TaWAl intermetallic [P-6m2, #187] by PBE => formation energy 0.19 eV per atom
TaW5Mo2 intermetallic [Pm, #6], ε_biax = +2% in the (010) plane, all other strains zero by MACE-MPA-0 (machine-learned potential) => energy relative to the unstrained cell 28.68 meV/atom, mean in-plane stress, positive in tension 13.23 GPa
RuIrO4 (ruthenium iridium oxide) [Cmmm, #65] by MS2 => density of states within about 0.2 eV of the Fermi level 0.437 states/eV per atom
3C-SiC by MEAM (force field) => shear modulus (Hill average) 131.2 GPa, Young's modulus (Hill average) 330.8 GPa, energy relative to the P63mc structure -5.94 meV/atom, Poisson's ratio (Hill average) 0.261, Vickers hardness (empirical estimate) 19.81 GPa, longitudinal speed of sound in a polycrystal 11.23 km/s [experimental value: shear modulus = 192 GPa (zinc blende (3C, beta), quoted earlier experiment), Young's modulus = 440 GPa (polycrystal, CVD, over 99.99% dense), Poisson's ratio = 0.16 (β, cubic, polycrystal, CVD material), microindentation hardness = 25.5 GPa (β), longitudinal speed of sound = 11.2 km/s (cubic)]
Zr3NbO8 (zirconium niobium oxide) [R-3m, #166] by SevenNet-0 (machine-learned potential) => formation energy -3.06 eV per atom
Cu3ZnV8O16 (copper zinc vanadium oxide) [C2, #5] by r2SCAN => net magnetic moment 0.03 μB per atom
InSe, sheet, +3% biaxial strain in its plane by PBEsol => ionization potential 5.45 eV
Mg2Ag3In3 [P-6m2], -1.2% biaxial strain in the (0001) plane by PET-OMat-S (machine-learned potential) => energy relative to the unstrained cell 0.974 meV/atom, mean in-plane stress, positive in tension -0.580 GPa
InGa2AlSe6 (indium gallium aluminum selenide) [Cm, #8] by HSE06@PBE => calculated band gap 1.32 eV
Sc2AgCuCl8 (scandium silver copper chloride) [P-4, #81], ε_biax = +4.5% in the (110) plane, all other strains zero by SevenNet-l3i5 (machine-learned potential) => energy relative to the unstrained cell 4.535 meV/atom, mean in-plane stress, positive in tension 0.489 GPa
Bi4O4SeTe [C2/m, #12] by PBE => volume 20.0 Å³ per atom
Y2In3AlN6 (yttrium indium aluminum nitride) [Pmm2, #25], at a pressure of 4 GPa by PBEsol => volume 12.3 Å³ per atom
Sr2LaNbO6 [Pmm2], +1.5% biaxial strain in the (001) plane by PBEsol => longest distance from O to its first shell of neighbours 2.369 Å, strain normal to the (001) plane -2.089 %
Rb2CaH4 [I4/mmm], -3% biaxial strain in the (110) plane, other dimensions held by WC => lowest optical phonon at the zone centre (negative if imaginary) 58.80 cm⁻¹
Li6PBi [P-6m2, #187], under biaxial strain of +1.5% in the (0001) plane by GW (G₀W₀@PBE) => calculated band gap 0.93 eV
Hg2ZnTe3 (mercury zinc telluride) [C2, #5], ε_biax = +2% in the (100) plane, all other strains zero by PBE0@PBE => calculated band gap 1.52 eV
MgCu3S4 (magnesium copper sulfide) [P4mm, #99] by PBE => density of states within about 0.2 eV of the Fermi level 0.339 states/eV per atom
o-HfO2 [Pca21, #29] by AM05 => calculated smallest direct gap 4.619 eV [experimental value: HfO2 (monoclinic, P21/c): smallest direct gap = 5.61 eV (powder, 300 K, diffuse reflectance)]
ordered Sc0.5Al0.5N [P3m1, #156] by GW (G₀W₀@PBE) => calculated band gap 4.13 eV
ordered Ga1.5Al0.5O3 [Cm, #8], under biaxial strain of +3% in the (001) plane by PET-OMat-S (machine-learned potential) => energy relative to the unstrained cell 19.96 meV/atom, mean in-plane stress, positive in tension 9.731 GPa
In4TeSe2S [Fmm2], -4.5% biaxial strain in the (001) plane by LDA => longest distance from Te to its first shell of neighbours 2.781 Å, strain normal to the (001) plane 3.845 %
La5YO9 (lanthanum yttrium oxide) [P3m1, #156], under biaxial strain of +1.5% in the (11-20) plane by MACE-MPA-0 (machine-learned potential) => volume 16.3 Å³ per atom
MnCoSb2As2 [Pm, #6] by PBE => volume 18.8 Å³ per atom
Cr2O3F [Amm2, #38] by r2SCAN => largest spin moment on one atom 2.700 μB